[HSE03] 2H-WSe2, -4.5% (0001) biaxial strain: calculated VBM–CBM gap = 1.10 eV; vs measured: unstrained WSe2 (layer-type, P63/mmc): band gap = 1.2 eV
[HSE06@PBE] tetragonal Mg3S2Se (I-4m2, no. 119): calculated VBM–CBM gap = 3.93 eV
[HSE06@PBE] rhombohedral GaS (R3m, no. 160): calculated VBM–CBM gap = 2.22 eV; vs measured: GaS (3-layer polytype, R3m): band gap = 2.53 eV (nanostructure, optical)
[HSE06@PBE] ZnH2O2, free-standing 2D crystal: calculated VBM–CBM gap = 4.26 eV
[SCAN] rhombohedral Li3Os3PdO8 (R-3m, no. 166): calculated VBM–CBM gap = 0.00 eV
[PBE] rhombohedral MgB2TiO6 (R-3, no. 148), -1.6% (11-20) biaxial strain: calculated VBM–CBM gap = 2.85 eV
[MS2] orthorhombic ZrTiO4 (P2_12_12, no. 18): calculated VBM–CBM gap = 3.12 eV; vs measured: ZrTiO4 (alloy, Pbcn): band gap = 3.65 eV (diffuse reflectance at room temperature)
[HSE06@PBE] SiO2 (P6222): calculated VBM–CBM gap = 7.45 eV; vs measured: SiO2 (quartz, P3121): band gap = 9.0 eV (approximate)
[HSE06] zinc-blende ZrC (F-43m): calculated VBM–CBM gap = 1.14 eV
[r²SCAN+D3(BJ)] rhombohedral Mg6ZnS7 (R-3m, no. 166), +1% [0001] uniaxial strain: calculated VBM–CBM gap = 2.40 eV
[PBE+D3(BJ)] monoclinic In2GeSiO7 (Cm, no. 8): calculated VBM–CBM gap = 2.13 eV
[HSE06@PBE] monoclinic In3GaTeSe3 (Cm, no. 8), -1% [001] uniaxial strain: calculated VBM–CBM gap = 0.95 eV
[PBEsol] YSc2In2N5 (R3m), -0.75% uniaxial strain along [11-20]: calculated VBM–CBM gap = 1.10 eV
[PBE+D3(BJ)] monoclinic Bi2In4SeTe8 (Cm, no. 8): calculated VBM–CBM gap = 0.00 eV
[GW (G₀W₀@PBEsol)] orthorhombic SnGeO4 (Cmmm, no. 65): calculated VBM–CBM gap = 2.13 eV
[PBE+D3] In2Ga2Sb3P (R3m), -1% biaxial strain in the (0001) plane: calculated VBM–CBM gap = 0.00 eV